Calculated properties

| Crystal | Symmetry | Case | expt. | Method | Result |
|---|---|---|---|---|---|
| monoclinic MgWO₄ (magnesium tungstate) | C2/m, No. 12 | - | - | r²SCAN+rVV10 | net magnetic moment 0.0 μB/atom |
| Hg4O | Pmma | - | - | r²SCAN+rVV10 | net magnetic moment 0.0 μB/atom |
| trigonal As1 I1 Mg2 | P3m1, No. 156 | - | - | HSE06 | calculated band gap 2.4 eV |
| 1T-tantalum carbosulfide | P3̄m1, No. 164 | - | - | r²SCAN | density 8.75 g/cm³; cohesive energy 6.95 eV/atom; states at Fermi level 0.27 per eV per atom |
| β-LiAsSe₂ | - | gap: own, wavelength: 2000, thickness: 500 | - | r²SCAN with independent particles and r²SCAN's gap | electronic permittivity by independent particles 10.61 |
| orthorhombic Ge1 Pt1 Se1 | Pca2₁, No. 29 | - | - | r²SCAN | calculated least direct gap 1.18 eV |
| NbS2Br2 | C2/m | - | - | optB86b-vdW | density 4.35 g/cm³; energy above competing phases -42 meV/atom |
| orthorhombic As1 Na1 Zn1 | Pnma, No. 62 | - | - | r²SCAN+rVV10 | density-of-states mass of the electrons 0.08 mₑ; electron mass in the lightest direction 0.07 mₑ; electron mass in the heaviest direction 0.11 mₑ; electrons' distance to the next band at their edge 0.24 eV; density-of-states mass of the holes 1.30 mₑ; hole mass in the lightest direction 0.61 mₑ |
| SrAl2O(BO3)2 | R-3c | - | - | r²SCAN+rVV10 | calculated band gap 5.2 eV |
| hexagonal Cu1 K1 Se1 | P6₃/mmc, No. 194 | - | - | r²SCAN, of the electrons alone, at long wavelengths | birefringence 0.851; refractive index 2.539 |
| rhombohedral Ca1 H1 N2 Y1 | R3m, No. 160 | - | - | r²SCAN+rVV10 | calculated least direct gap 1.92 eV |
| L12 FeNi₃ | - | - | - | PBE, from the Fermi surface | mean plasma frequency 5.96 eV |
| rhombohedral BaBr₂ (barium bromide) | R3m, No. 160 | - | - | r²SCAN | net magnetic moment 0.0 μB/atom |
| trigonal Li1 Mg1 Pt3 Zn1 | P3m1, No. 156 | - | - | r²SCAN, intrinsic part, bands filled at 300 K | spin Hall conductivity in r2SCAN 245 ħ/e S/cm; spin Hall conductivity in r2SCAN with the spin along its own flow 30 ħ/e S/cm |
| alpha-LiNbWO₆ | - | - | - | r²SCAN | formation energy -2.6 eV/atom |
| InSeI | Pnnm | - | - | HSE06+D3 | formation energy -0.6 eV/atom |
| NaBaOsH7 | P1 | - | - | r²SCAN | volume 13 Å³/atom |
| BaAg2Se2 | I41/amd | - | - | r²SCAN+rVV10 | net magnetic moment 0.0 μB/atom |
| rhombohedral K₂Mg(CO₃)₂ (potassium magnesium carbonate) | R3̄m, No. 166 | - | - | HSE06 | formation energy -2.0 eV/atom |
| orthorhombic Br1 N1 Zn2 | Pna2₁, No. 33 | - | band gap = 3.28 eV | HSE06 | calculated least direct gap 3.38 eV |
| tetragonal H2 Ni1 Yb1 | P4/mmm, No. 123 | - | - | r²SCAN | density 9.54 g/cm³; energy above competing phases 71 meV/atom; cohesive energy 3.32 eV/atom; states at Fermi level 0.61 per eV per atom |
| orthorhombic Al1 B4 Sc1 | Immm, No. 71 | - | - | r²SCAN | formation energy -0.5 eV/atom |
| tetragonal Na₂ZnSnS₄ | - | - | band gap = 3.1 eV (tetragonal) | HSE06 | calculated band gap 3.1 eV |
| BaRuIrAs2 | I-4m2 | - | - | r²SCAN+rVV10 | volume 21 Å³/atom |